DFT results

Compound & Symmetry & Functional & Remark & Maximum zone-center phonon frequency (no LO-TO splitting) [cm⁻¹] & expt. \\
\hline
Gd2NiO4 & I4/mmm & r2SCAN+U & has imaginary modes; without LO-TO splitting & 763 & - \\
MgSO4·H2O & C2/c & r2SCAN & without LO-TO splitting & 3327 & highest zone-centre phonon = 3367 cm⁻¹ (powder, 295 K, FTIR transmission in KBr) \\
Ag2(NH3)4SO4 & No. 114 & r2SCAN+rVV10 & without LO-TO splitting & 3456 & - \\
Co2TiO4 & Imma & r2SCAN+U & without LO-TO splitting & 680 & Co2TiO4 (alloy, Fd-3m): highest zone-centre phonon = 701.8 cm⁻¹ (Raman) \\
MAX-phase Ti2GaC & - & r2SCAN & without LO-TO splitting & 647 & - \\
Na2Al2O(BO3)2 & No. 163 & r2SCAN & has imaginary modes; without LO-TO splitting & 1285 & - \\
NaMoP2O7 & No. 14 & r2SCAN+U & without LO-TO splitting & 1257 & - \\
Cr2(CN2)3 & No. 167 & r2SCAN & without LO-TO splitting & 2196 & - \\
CaTi5O11 & No. 62 & r2SCAN & without LO-TO splitting & 917 & - \\
K2Nd2IrO7 & No. 167 & r2SCAN & without LO-TO splitting & 705 & - \\
Li(NH3)BH4 & No. 62 & r2SCAN+rVV10 & has imaginary modes; without LO-TO splitting & 3551 & - \\
Ga2Te2S & No. 9 & r2SCAN+rVV10 & without LO-TO splitting & 374 & - \\
ZnP3O9 & No. 9 & r2SCAN & without LO-TO splitting & 1178 & - \\
Ag6MgF8 & No. 148 & r2SCAN & without LO-TO splitting & 435 & - \\
YCu2F8 & I422 & r2SCAN & has imaginary modes; without LO-TO splitting & 567 & - \\
Sr3InN3 & No. 176 & r2SCAN & without LO-TO splitting & 544 & - \\
Fe3Co & No. 123 & r2SCAN & without LO-TO splitting & 326 & - \\
Bi2O2Se & No. 15 & r2SCAN+rVV10 & without LO-TO splitting & 489 & - \\
CsAlMo2O8 & P-3m1 & r2SCAN & has imaginary modes; without LO-TO splitting & 1015 & - \\
Ca4Mg4O(PO4)4F3 & No. 5 & r2SCAN & has imaginary modes; without LO-TO splitting & 1076 & - \\
MoPt2-type VPt2 & Immm & r2SCAN & without LO-TO splitting & 229 & - \\
Ba(AsF6)2 & No. 221 & r2SCAN & has imaginary modes; without LO-TO splitting & 773 & - \\
Nd2NCl3 & No. 60 & r2SCAN & without LO-TO splitting & 604 & - \\
Sn3O4 & P42/mbc & r2SCAN & without LO-TO splitting & 621 & Sn3O4 (monoclinic, P21/c): highest zone-centre phonon = 700 cm⁻¹ (film, 295 K, Raman) \\
FeVO4-IV & - & r2SCAN+U & without LO-TO splitting & 815 & - \\
ZnNi9O10 & P-1 & r2SCAN+U & without LO-TO splitting & 534 & - \\
Zn3TeO6 & No. 146 & r2SCAN & without LO-TO splitting & 697 & - \\
FeF3 & No. 227 & r2SCAN+U & without LO-TO splitting & 599 & - \\
CuMg2GaS4 & No. 121 & r2SCAN & without LO-TO splitting & 375 & - \\
RbHo2Cu3S5 & No. 63 & r2SCAN & without LO-TO splitting & 349 & - \\
CrTiSbO6 & P42nm & r2SCAN+U & without LO-TO splitting & 798 & - \\
LuGaO3 & No. 194 & r2SCAN & without LO-TO splitting & 719 & - \\